RbNd2CuS4 (Cmcm): theory against experiment

Volume. Calculations give 25.61 Å³/atom with PBE, 24.95 Å³/atom with r2SCAN+rVV10 and 25.31 Å³/atom with r2SCAN. Experiment gives 24.82 Å³/atom (diffraction).